chalcopyrite CuAlSe2: calculated and measured properties

### Electronic dielectric constant
| source | value | notes |
|---|---|---|
| expt. | 6.3 | 298 K, from refractive index squared |
| r2SCAN shifted to the HSE06 gap | 6.37 | calculated |
| r2SCAN with independent particles and HSE06's gap | 6.27 | calculated |
| DFT (r2SCAN) | 6.95 | calculated |
| hybrid DFT (HSE06) | 6.34 | calculated |
| B3LYP | 6.17 | calculated |

### Lattice constant c
| source | value | notes |
|---|---|---|
| expt. | 10.92 Å | chalcopyrite, 298 K |
| expt. | 10.91 Å | chalcopyrite |
| HSEsol | 10.97 Å | calculated |
| r2SCANh | 11.03 Å | calculated |
| hybrid DFT (HSE06) | 11.04 Å | calculated |
| DFT (r2SCAN) | 11.04 Å | calculated |
| BLYP | 11.32 Å | calculated |
| MS2 | 11.03 Å | calculated |
| DFT-PBE | 11.16 Å | calculated |
| OFR2 | 11 Å | calculated |
| DFT-PBEsol | 11.04 Å | calculated |
| DFT (LDA) | 10.94 Å | calculated |
| r2SCAN-L | 11.05 Å | calculated |
| HSE06+D3 | 10.89 Å | calculated |
| AM05 | 11.04 Å | calculated |
| PBE0 | 11.04 Å | calculated |

### Lattice constant a
| source | value | notes |
|---|---|---|
| expt. | 5.617 Å | chalcopyrite, 298 K |
| expt. | 5.6 Å | chalcopyrite |
| DFT (LDA) | 5.508 Å | calculated |
| PBE+D3 | 5.57 Å | calculated |
| PBE0 | 5.634 Å | calculated |
| hybrid DFT (HSE06) | 5.637 Å | calculated |
| OFR2 | 5.556 Å | calculated |
| r2SCAN+D3(BJ) | 5.563 Å | calculated |
| DFT-PBEsol | 5.562 Å | calculated |
| LAK | 5.689 Å | calculated |
| r2SCAN+rVV10 | 5.571 Å | calculated |
| DFT-PBE | 5.647 Å | calculated |
| r2SCAN0 | 5.607 Å | calculated |
| vdW-DF3-opt2 | 5.611 Å | calculated |
| DFT (r2SCAN) | 5.595 Å | calculated |
| revTPSS | 5.587 Å | calculated |

### Band gap
| source | value | notes |
|---|---|---|
| expt. | 2.7 eV | chalcopyrite, direct |
| DFT (LDA) | 0.99 eV | calculated |
| B3LYP | 2.43 eV | calculated |
| ωB97X | 6.79 eV | calculated |
| TASK, on the r2SCAN structure | 2.34 eV | calculated |
| revTPSS | 1.14 eV | calculated |
| DFT-PBE | 0.84 eV | calculated |
| SCAN+rVV10 | 1.42 eV | calculated |
| DFT (r2SCAN) | 1.50 eV | calculated |
| hybrid DFT (HSE06) | 2.28 eV | calculated |
| DFT-PBEsol | 0.95 eV | calculated |
| PBEsol+D3 | 1.27 eV | calculated |
| PBE0 | 2.93 eV | calculated |
| vdW-DF3-opt2 | 0.89 eV | calculated |
| GW (G0W0@HSE06) | 2.37 eV | calculated |

### Static dielectric constant
| source | value | notes |
|---|---|---|
| expt. | 8.28 | in the basal plane, polarised infrared reflectivity |
| DFT (r2SCAN) | 8.863 | calculated |
| B3LYP | 8.6 | calculated |

### Bulk modulus
| source | value | notes |
|---|---|---|
| expt. | 84 GPa | chalcopyrite |
| DFT-PBE | 64.09 GPa | calculated |
| hybrid DFT (HSE06) | 70.94 GPa | calculated |
| DFT (r2SCAN) | 72 GPa | calculated |
| AM05 | 73.22 GPa | calculated |
| DFT-PBEsol | 73.35 GPa | calculated |
| AFQMC on the volume (with the RPA's size correction) | 72 GPa | calculated |
| r2SCAN+rVV10 | 75 GPa | calculated |
| SevenNet-0 (machine-learned potential) | 63.85 GPa | calculated |
| PET-OMAD-S (machine-learned potential) | 70.24 GPa | calculated |
| the RPA on the bulk modulus (on r2SCAN's orbitals) | 71.5 GPa | calculated |